| Formula | Symmetry | Case | Theory | Remark | Result | measured |
|---|---|---|---|---|---|---|
| anorpiment (As2S3) | P-1 | Si substituting for As (site 1 of 4), 1 in 16 | r2SCAN+D3(BJ) | - | total magnetic moment per cell 0.998 μB; maximum atom-resolved spin moment 0.246 μB | - |
| Hg4ZnSe5 | I-4m2 | Ag substituting for Zn, 1 in 5 | LDA | - | calculated energy of the lowest unoccupied state relative to the highest occupied state 0.000 eV | - |
| trigonal Pb₂GeBr₆ | P3̄1m | neutral Pb vacancy, 27-atom supercell | r2SCAN+rVV10 | - | calculated widest DOS gap near the Fermi level E_F 2.357 eV; calculated energy of the lowest unoccupied state relative to the highest occupied state 0.000 eV | - |
| Mg6CrMnO8 | P4/mmm | - | OFR2 | - | density of states within about 0.4 eV of the Fermi energy 0.123 states/eV per atom; spin polarization near the Fermi level -13.68 %; maximum atom-resolved spin moment 4.371 μB | - |
| hexagonal Ti₆CuAl | P6̄m2 | neutral Ti vacancy (site 1 of 2), 24-atom supercell | HSE06 | - | density of states within about 0.4 eV of the Fermi energy 0.839 states/eV per atom | - |
| (010)-oriented monoclinic La₆NSe₃S₂ surface | C2/m | thickness t = 12.3 Å | r2SCAN+D4+SOC | - | density of states within about 0.2 eV of the Fermi energy 0.507 states/eV per atom | - |
| (110)-oriented cubic TiRuIrAl surface | F4̄3m | thickness t = 8.5 Å | PBEsol | - | E_surf 2.84 J m-2 | - |
| orthorhombic Si₈CGe₇ | Pmm2 | Bi at the Si position (site 4 of 6), site fraction 1/16 | r²SCAN | - | energy of substitution 1.69 eV | - |
| monoclinic Ga₃TeSeS | Cm | - | rVV10 | - | lowest optical phonon frequency at Γ (imaginary shown as negative) 47.70 cm⁻¹ | - |
| triclinic Pb₈SeSTe₆ | P1̄ | - | r²SCAN | - | formation enthalpy -0.54 eV per atom | - |
| ZnAl4O7 | C2/c | neutral H interstitial, 48-atom cell, from the pure elements | LDA | doubtful: it includes the strain energy of another functional's geometry | formation energy 1.84 eV | - |
| trigonal TlSbTeO₆ | P312 | neutral Tl self-interstitial, 27-atom supercell | PBEsol | - | calculated widest DOS gap near the Fermi level E_F 1.201 eV; calculated energy of the lowest unoccupied state relative to the highest occupied state 0.000 eV | - |
| (100)-oriented monoclinic NbWGe₂Si₂ surface | C2/m | thickness t = 16.3 Å | r²SCAN | - | density of states within about 0.2 eV of the Fermi energy 0.419 states/eV per atom | - |
| stannite Cu2ZnGeS4 | I-42m | Ir substituting for Zn, 1 in 4 | LDA | doubtful: it includes the strain energy of another functional's geometry | energy of substitution 2.49 eV | - |
| tetragonal Sc₂ZrZn | P4/mmm | - | SevenNet-l3i5 (machine-learned potential) | without LO-TO splitting | top zone-centre optical mode 170 cm⁻¹ | - |
| Fe9Se2S6 | I4/mmm | - | HSE06 | doubtful | maximum atom-resolved spin moment 3.117 μB | - |
| Zr2MnRh | P4/mmm | - | r²SCAN | - | C33 309.0 GPa; C44 55.13 GPa; Poisson's ratio (Hill) 0.318; polycrystalline longitudinal sound velocity 5.607 km s⁻¹; v_t (polycrystal) 2.897 km s⁻¹; Debye characteristic temperature from elastic data 377.3 K | - |
| hexagonal zinc telluride (ZnTe) | P6₃mc | - | HSE06@PBE | - | calculated band gap E_g 2.11 eV | ZnTe (F-43m): band gap = 2.26 eV |
| (100)-oriented orthorhombic Ag₂SnS₂Se surface | Cmc2₁ | thickness t = 12.2 Å | r2SCAN+D3(BJ) | - | E_vac − E_VBM 5.60 eV | - |
| (010)-oriented orthorhombic Nb₂W₂Mo surface | Fmm2 | thickness t = 6.8 Å | HSE06 | - | density of states within about 0.2 eV of the Fermi energy 0.761 states/eV per atom | - |
| (100)-oriented tetragonal CaNiSb₂ surface | P4/nmm | thickness t = 8.6 Å | r²SCAN | doubtful | density of states within about 0.2 eV of the Fermi energy 0.331 states/eV per atom | - |
| tetragonal IrCo₂Ni | I4̄m2 | neutral Co vacancy (site 1 of 2), 32-atom supercell | r²SCAN | - | mean radial shift ⟨Δr⟩ of the defect's first neighbours (negative if inward) -0.025 Å; maximum displacement of a host atom from its unrelaxed position 0.042 Å | - |
| (111)-oriented cubic Hf₆Zr₂N surface | Fm3̄m | thickness t = 15.4 Å | r²SCAN | - | density of states within about 0.2 eV of the Fermi energy 1.169 states/eV per atom | - |
| orthorhombic cuprous oxide (Cu₂O) | Cmcm | (110)-oriented surface, thickness t = 13.1 Å | PBEsol | - | E_surf 0.37 J m-2 | - |